First-principles data

Task: estimate the PET-OMAD-S (machine-learned potential) result for Ti5CoSb2 (space group I4/mcm).
Answer: cell volume per atom 16.7 Å³/atom

Q: What does DFT (PBEsol) give for RhHfGe (space group P-62m, No. 189) (+0.75% biaxial strain in the (0001) plane)?
A: The cell volume per atom is 16.1 Å³/atom.

Q: What does CHGNet 0.3.0 (machine-learned potential) give for LuScLa₂O₆ (space group Pm, No. 6) (-1% uniaxial strain along [001])?
A: The cell volume per atom is 14.7 Å³/atom.

Q: What does PET-OMat-S (machine-learned potential) give for MoTi₃Si₄ (space group Pm, No. 6)?
A: The cell volume per atom is 14.7 Å³/atom.

Task: estimate the PET-OMat-S (machine-learned potential) result for In8SeS4Te3 (space group Cmm2).
Answer: cell volume per atom 29.7 Å³/atom

Task: estimate the MACE-MPA-0+D3(BJ) (machine-learned potential) result for Pt₃RbCsS₄ (space group Cmcm, No. 63).
Answer: cell volume per atom 24.2 Å³/atom

Q: What does rev-vdW-DF2 give for MoWS₂Se₂ (space group P-6m2, No. 187) (-2.4% biaxial strain in the (0001) plane)?
A: The cell volume per atom is 18.5 Å³/atom.

Task: estimate the PET-OMat-S (machine-learned potential) result for Ga₃As₂Sb (space group P3m1, No. 156).
Answer: cell volume per atom 25.9 Å³/atom

Task: estimate the MACE-MPA-0 (machine-learned potential) result for VTi₂Hf₂N₅ (space group C2/m, No. 12) (-1% biaxial strain in the (001) plane).
Answer: cell volume per atom 10.3 Å³/atom

Q: What does DFT (PBE) give for marcasite-type RuTe₂ (space group Pnnm, No. 58) (+2.4% uniaxial strain along [100])?
A: The cell volume per atom is 23.9 Å³/atom.
Experimentally, unstrained RuTe2 (Pnnm) has a volume of 22.66 Å³/atom (diffraction).

Task: estimate the DFT (PBEsol) result for Zn₂CaSi₂ (space group P4/nmm, No. 129).
Answer: cell volume per atom 17.6 Å³/atom

Task: estimate the MACE-MPA-0 (machine-learned potential) result for Cd₂SeTe (space group R3m, No. 160).
Answer: cell volume per atom 33.4 Å³/atom

Task: estimate the DFT (PBE) result for TaYO₄ (space group P-4m2, No. 115).
Answer: cell volume per atom 11.7 Å³/atom
In experiments on TaYO4 (P2/c), the volume is 12.25 Å³/atom (diffraction).

Task: estimate the non-SCC DFTB (tight binding) result for orthorhombic tridymite (SiO₂) (space group C222₁, No. 20) (-2.4% biaxial strain in the (100) plane).
Answer: cell volume per atom 13.1 Å³/atom
Experiment gives unstrained SiO2 (C2221) a volume of 15.08 Å³/atom (diffraction).

Q: What does r2SCAN meta-GGA give for NbTaTi₂N₄ (space group R3m, No. 160) (-1.6% biaxial strain in the (0001) plane)?
A: The cell volume per atom is 10.0 Å³/atom.

Task: estimate the DFT (PBEsol) result for Fe₂S₃ (space group R-3c, No. 167).
Answer: cell volume per atom 13.2 Å³/atom

Q: What does PET-OMat-S (machine-learned potential) give for MnCoPtNi (space group Pmmm)?
A: The cell volume per atom is 12.5 Å³/atom.

Task: estimate the MS2 result for AuAg2In2 (space group Aea2).
Answer: cell volume per atom 20.5 Å³/atom

Q: What does optB86b-vdW give for MoGeHf (space group I4mm, No. 107)?
A: The cell volume per atom is 17.1 Å³/atom.

Q: What does MACE-MPA-0 (machine-learned potential) give for NbP (space group I41md) (-2% biaxial strain in the (001) plane)?
A: The cell volume per atom is 15.2 Å³/atom.

Q: What does DFT-LDA give for SnC (space group P3m1, No. 156)?
A: The cell volume per atom is 15.6 Å³/atom.

Q: What does PBE+D3(BJ) give for Ga₂In₂SSe₃ (space group P3m1, No. 156)?
A: The cell volume per atom is 26.0 Å³/atom.

Q: What does SevenNet-0 (machine-learned potential) give for HgPb₂SeTe₂ (space group P3m1, No. 156)?
A: The cell volume per atom is 41.4 Å³/atom.

Task: estimate the MACE-MPA-0 (machine-learned potential) result for ScGaLu₂S₆ (space group P-6m2, No. 187).
Answer: cell volume per atom 22.8 Å³/atom

Q: What does DFT (PBE) give for Fe₃Si (space group Pm-3n, No. 223)?
A: The cell volume per atom is 11.4 Å³/atom.
As measured, Fe3Si (Fm-3m) has a volume of 11.24 Å³/atom (diffraction).

Q: What does DFT (PBEsol) give for PbTe (space group P6₃/mmc, No. 194)?
A: The cell volume per atom is 41.5 Å³/atom.
In the lab, PbTe (Fm-3m) shows a volume of 33.36 Å³/atom (120 K, diffraction).

Task: estimate the GFN1-xTB (tight binding) result for NbPtSe4 (space group P2/m).
Answer: cell volume per atom 18.2 Å³/atom

Q: What does r2SCAN meta-GGA give for NiInSn (space group F-43m)?
A: The cell volume per atom is 19.6 Å³/atom.

Q: What does DFT-LDA give for face-centered cubic Al (started as I4/mmm)?
A: The cell volume per atom is 15.6 Å³/atom.
Experimentally, Al (Fm-3m) has a volume of 16.60 Å³/atom (diffraction).

Q: What does DFT (PBE) give for TiHfSi₄ (space group F222, No. 22) (at 2.5 GPa)?
A: The cell volume per atom is 15.0 Å³/atom.

Q: What does DFT-LDA give for Ge₄SSe₂Te (space group Pm, No. 6) (-1.5% uniaxial strain along [100])?
A: The cell volume per atom is 22.4 Å³/atom.

Task: estimate the DFT (PBEsol) result for Ca3In (space group Fm-3m) (+0.75% biaxial strain in the (111) plane).
Answer: cell volume per atom 31.6 Å³/atom